DFT (PBE) gives HfTiN2 in P4/mmm (-1.5% biaxial strain in the (001) plane) a density of electronic states g(E) within roughly 0.2 eV on either side of the Fermi level of 0.391 states/eV per atom and an average Fermi velocity of 7.479 10⁵ m/s. DFT (PBE) gives NbLuO4 in P-4m2 a formation enthalpy of -2.92 eV/atom. DFT (PBEsol) gives TaVC2 in I41/amd (-2% uniaxial deformation along [100]) a unit-cell edge length c of 8.610 angstrom, a calculated density of 10.79 g/cm^3, a mean nearest-neighbor separation of 2.111 angstrom, a minimum distance from Ta to its nearest neighbors of 2.115 angstrom, a longest Ta bond length in the first coordination shell of 2.192 angstrom and an average strain perpendicular to the loading direction of 0.304 %. DFT (PBE) predicts that WMo7 in P2/m (-1.2% biaxial strain in the (100) plane) has a density of electronic states g(E) within roughly 0.2 eV on either side of the Fermi level of 0.620 states/eV per atom. DFT-LDA predicts that Ge3N4 in I-43d has a computed min. direct gap of 1.621 eV. DFT (PBEsol) gives Ti2ZrN3 in P-3m1 (under an applied pressure of 5 GPa) an a-axis lattice constant of 3.042 angstrom, a unit-cell edge length c of 7.453 angstrom, a calculated density of 6.366 g/cm^3, a mean nearest-neighbor separation of 2.132 angstrom, a minimum distance from Zr to its nearest neighbors of 2.229 angstrom and a longest Zr bond length in the first coordination shell of 2.229 angstrom. Measurements on unstrained SiC (27-layer polytype, R3m) find a volume of 10.34 Å³/atom (diffraction). MACE-MPA-0 (machine-learned potential) predicts that 27R-SiC in R3m (+1.5% uniaxial strain along [0001]) has an atomic volume of 10.7 Å^3/atom. r2SCAN meta-GGA gives an atomically thin sheet of Ge2SSe (strained +1% along both in-plane axes) (remark: doubtful: it relaxed to a cell whose proportions differ from the given one's by over 8%) a computed min. direct gap of 2.076 eV.